Computed values

[SCAN0] AlBiO4 (No. 63): computed band gap = 2.86 eV
[r²SCAN] LaFe2Ge (R-3m): volume = 19.6 A^3/atom
[r²SCAN+D3(BJ)] CsNa2H2F (No. 71): static dielectric constant = 8.0
[PET-OMat-S (machine-learned potential)] SnGe (No. 12), under an applied pressure of 2 GPa: lowest optical phonon frequency at Γ (imaginary shown as negative) = 36.13 cm^-1
[PET-OMat-S (machine-learned potential)] Sr2Ag (No. 58), under an applied pressure of 2 GPa (remark: without LO-TO splitting): ω_max(Γ) = 146 cm^-1
[vdW-DF3-opt2] PdSb2 (palladium diantimonide) (No. 58), -2.4% [010] uniaxial strain: computed band gap = 0.00 eV [experiment: unstrained PdSb2 (Pa-3): band gap = 0 eV (a metal, no gap)]
[r²SCAN] Mg2Hg2ZnTe5 (No. 160): electron band mass = 0.07 mₑ
[BEEF-vdW] CdO (P3m1): volume = 17.5 A^3/atom [experiment: CdO (Fm-3m): volume = 12.94 Å³/atom (diffraction)]
[PET-OMat-S (machine-learned potential)] MgCd3SeTe3 (No. 160), sheared by +2.4% between the [11-20] and [0001] axes (remark: without LO-TO splitting): ω_max(Γ) = 245 cm^-1
[r²SCAN+rVV10] Sn2MoSiO6 (No. 146): near-Fermi-level density of states (DOS, window half-width ≈ 0.2 eV) = 0.373 states/eV per atom, spin polarization P close to the Fermi level = 100 %
[GGA-PBEsol] PbSn2ZnS4 (No. 8), (100) in-plane biaxial strain of +1.5% (remark: doubtful): static dielectric constant = 34.0
[GGA-PBEsol] RbNaH2I4 (I222): static dielectric constant = 8.0
[HSE] CaO (calcia), sheared by +5.4% between the [110] and [001] axes: computed band gap = 5.20 eV [experiment: unstrained CaO (Fm-3m): band gap = 7.0 eV]
[GGA-PBEsol] MgO (P42/mnm): volume = 12.4 A^3/atom [experiment: MgO (Fm-3m): volume = 9.35 Å³/atom (300 K, diffraction)]
[MACE-MPA-0 (machine-learned potential)] TiNiGe (Pnma), -1% uniaxial strain along [010]: lowest optical phonon frequency at Γ (imaginary shown as negative) = 86.89 cm^-1
[HSE06+D3] Ca2AsPS6 (No. 146), (0001) in-plane biaxial strain of +0.5% (remark: without LO-TO splitting): ω_max(Γ) = 584 cm^-1